Simulation summary

DFT-PBEsol run on ordered W0.5Mo0.5Rh (Pmm2, No. 25) finished: volume = 14.3 A^3/atom
rev-vdW-DF2 run on HfTi2Sn (Pmmm, No. 47) finished: volume = 19.5 A^3/atom
DFT-HSE06 run on Ga3P2As (I-4m2, No. 119), (001) plane strained biaxially by -3% finished: volume = 20.4 A^3/atom
DFT-PBEsol run on ScAlPAs (P-4m2) finished: volume = 24.0 A^3/atom
DFT-HSE06 run on Nb3P2 (P4/mbm) finished: volume = 15.2 A^3/atom
mBEEF run on ZnAl2O4 spinel (Fd-3m), -0.75% uniaxial strain along [110] finished: volume = 9.4 A^3/atom [experiment: unstrained ZnAl2O4 (Fd-3m): volume = 9.44 Å³/atom (diffraction)]
r2SCAN+rVV10 run on Sc3HfZr2Ni6 (C2/m, No. 12), (001) plane strained biaxially by +1% finished: volume = 15.9 A^3/atom
DFT-PBEsol run on cubic Ti2C finished: volume = 13.0 A^3/atom
DFT-PBEsol run on TiMo2 (Cmmm, No. 65) finished: volume = 15.3 A^3/atom
DFT-PBEsol run on Ca4Nb2S9 (P63/m, No. 176) finished: volume = 23.8 A^3/atom
DFT-r2SCAN run on Mg2AgAl (P63/mmc, No. 194) finished: volume = 19.2 A^3/atom
MACE-MPA-0 (machine-learned potential) run on YZrC2 (P4/mmm, No. 123) finished: volume = 14.7 A^3/atom